Computed values

Crystal, Space group, System, Theory, Remark, Atomic volume [Å^3/atom], measured
Pb2SnTiO6, P4mm, -2% biaxial strain in the (001) plane, r2SCAN, -, 13.3, -
anti-CdCl2-type cesium oxide, R-3m, (0001)-plane biaxial strain: -0.75%, revPBE+D3(BJ), -, 33.6, unstrained Cs2O (R-3m): volume = 33.10 Å³/atom (diffraction)
Fe₂Co₃Ni₃, P-4m2, (001)-plane biaxial strain: +0.75%, MEAM (force field), -, 11.4, -
Zr₂TiNbC₂Si₂, Pmm2, (010)-plane biaxial strain: -0.8%, MACE-MPA-0 (machine-learned potential), -, 15.1, -
face-centered cubic gold, -, -, LDA, -, 16.9, volume = 16.96 Å³/atom (diffraction)
1T-platinum diselenide, P-3m1, -, r²SCAN+D3(BJ), doubtful: it relaxed to a cell whose proportions differ from the given one's by over 8%, 21.0, volume = 20.18 Å³/atom (diffraction)
CdCuO₂, P-4m2, -, RPBE, -, 13.0, -
BaCu₂S₂, I4/mmm, -, PBEsol, -, 18.3, BaCu2S2 (Pnma): volume = 19.67 Å³/atom (diffraction)
SrRuO3, Cmcm, at 20 GPa, PET-OMAD-S (machine-learned potential), -, 10.7, SrRuO3 (Pnma) at ambient pressure: volume = 12.08 Å³/atom (diffraction)
NbPt₂Si₃, Pmc2₁, -, rev-vdW-DF2, -, 15.5, -
bismuth vanadate, P-4m2, at 10 GPa, WC, doubtful: it relaxed to a cell whose proportions differ from the given one's by over 8%, 10.7, BiVO4 (Pbcn) at ambient pressure: volume = 13.51 Å³/atom (diffraction)
Sn₅Ge₇, C2, -, r2SCAN, -, 25.1, -
ordered Sn₀.₂₅Si₀.₂₅Ge₀.₅O₂, P-1, (001)-plane biaxial strain: +1%, MS2, -, 9.8, -
ordered Sn₀.₅Ge₀.₂₅Si₀.₂₅O₂, Pmmm, (100)-plane biaxial strain: -1%, r2SCAN, -, 10.3, -
ordered GaTe₀.₂₅Se₀.₇₅, P3m1, -2.4% uniaxial strain parallel to [11-20], vdW-DF-cx, -, 26.4, -
Ga7AlP6Sb2, Pm, -3% biaxial strain in the (001) plane, GFN1-xTB (tight binding), -, 22.8, -
WSeTe, P-6m2, -, rev-vdW-DF2, -, 22.9, -
NbCr4C5, R-3m, -, PBEsol, -, 8.9, -
palladium(II) selenide, P6₃/mmc, +1% uniaxial strain parallel to [0001], PBEsol, -, 18.1, "unstrained PdSe (P42/mbc): volume = 19.50 Å³/atom (153 K, diffraction)"
cubic Laves phase Au₂Pb, -, (110)-plane biaxial strain: +3.6%, r2SCAN, -, 22.4, unstrained Au2Pb (Fd-3m): volume = 20.75 Å³/atom (diffraction)
ordered W₀.₅Mo₀.₅SSe, Pm, (001)-plane biaxial strain: -1.5%, GFN1-xTB (tight binding), doubtful: it relaxed to a cell whose proportions differ from the given one's by over 8%, 17.4, -
ordered Hf₀.₅Zr₀.₅O₂, P-4m2, (001)-plane biaxial strain: +1.2%, PBE, -, 11.7, -
Ti₃Mo₃Al₂C₄, P3m1, -, PET-OMat-S (machine-learned potential), -, 12.5, -
tetragonal rutile tin dioxide, -, (001)-plane biaxial strain: +0.8%, MACE-MPA-0 (machine-learned potential), -, 12.7, unstrained SnO2 (P42/mnm): volume = 11.91 Å³/atom (diffraction)